Computed values

According to PBEsol, Ga6AsP2Sb3 in C2/m (on the lattice of In6AsP2Sb3) has a density of states within about 0.4 eV of the Fermi level of 0.438 states/eV per atom.
According to PBEsol+D3(BJ), F₆GeLiNa in P312 has a formation energy of -2.77 eV/atom.
At the HSE06 level, BeS₃TeZn₃ in R3m (remark: without LO-TO splitting) shows a highest zone-center phonon of 503 cm-1.
At the SevenNet-l3i5 (machine-learned potential) level, Mg₃SeSnTe₃ in Pmm2 shows a volume of 35.6 Å³/atom.
According to PBEsol, pyrophanite (MnO₃Ti) in R3̄ has a volume of 10.5 Å³/atom. When it is measured, the volume is 10.89 Å³/atom (diffraction).
At the LDA level, cubic CaTiO3 in Pm-3m shows a calculated smallest direct gap of 2.311 eV. When CaTiO3 (orthorhombic perovskite, Pnma) is measured, the smallest direct gap is 3.5 eV (Gamma-Gamma, approximate).
At the r2SCAN+SOC level, Ag3CuAl4 in P4/mmm shows a density of states within about 0.2 eV of the Fermi level of 0.333 states/eV per atom.
At the r2SCAN level, TiO in P-62m (remark: doubtful) shows a resistivity at 300 K of 24.8 μΩ cm. Measurements on TiO (phase not stated) find a resistivity of 300 μΩ cm (approximate value, composition within wide homogeneity range).
At the MACE-MPA-0 (machine-learned potential) level, B₂FeMn in Amm2 (biaxially strained by +1.5% in the (001) plane) shows a lowest optical phonon at the zone centre (negative if imaginary) of 189.5 cm⁻¹.
According to r2SCAN, PdS₂Ta in R3̄m (fixed VPdS₂ cell) has a resistivity times mean free path, ρλ (in the basal plane) of 16.25 10⁻¹⁶ Ω m² and a resistivity times mean free path, ρλ (along c) of 45.41 10⁻¹⁶ Ω m².
At the r2SCAN+rVV10 level, B₄Co₂Mo in Immm shows a density of states within about 0.2 eV of the Fermi level of 0.254 states/eV per atom.
At the PBEsol level, BGa₃P₄ in R3m shows a calculated band gap of 0.72 eV.
At the r2SCAN+rVV10 level, Co₂P₂TiV in P4̄m2 shows a formation energy of -0.81 eV/atom.
According to r2SCAN, Ca2CuO2Cl in R-3m has a calculated smallest direct gap of 3.199 eV.
According to PBEsol, Br₃Cl₂IRb₆ in C2 has a static dielectric constant of 5.8.
At the HSEsol level, Ag₈Cr in I4/mmm shows a volume of 16.9 Å³/atom.
At the r2SCAN level, B₂MgS₃Se in Cm (+2.25% (100) biaxial strain, out-of-plane dimension fixed) shows a lowest optical phonon at the zone centre (negative if imaginary) of 98.19 cm⁻¹.
According to HSE06, LuO₄S₃Sc₃ in Amm2 has a volume of 14.6 Å³/atom.
At the BEEF-vdW level, InLi₂Ru in F4̄3m shows a lowest optical phonon at the zone centre (negative if imaginary) of 164.2 cm⁻¹.
According to PET-OMat-S (machine-learned potential), AgGeRh₂ in P4/mmm has a shear modulus (Hill average) of 45.34 GPa, a Young's modulus (Hill average) of 125.0 GPa, an elastic constant C11 of 289.3 GPa, an elastic constant C12 of 74.99 GPa, an elastic constant C13 of 151.9 GPa and an elastic constant C33 of 211.2 GPa.
According to r2SCAN, C₂NVW₂ in Amm2 has a volume of 9.8 Å³/atom.
According to SevenNet-l3i5 (machine-learned potential), VPbO2 in R-3m (-2% uniaxial strain along [11-20]) has a lowest optical phonon at the zone centre (negative if imaginary) of 47.71 cm⁻¹.
At the PET-MAD-S 1.6 (machine-learned potential) level, CsCuF₅ in Immm shows a formation energy of -1.91 eV/atom.
At the HSE06 level, Li₃S₃SeV in R3m shows a calculated band gap of 2.89 eV.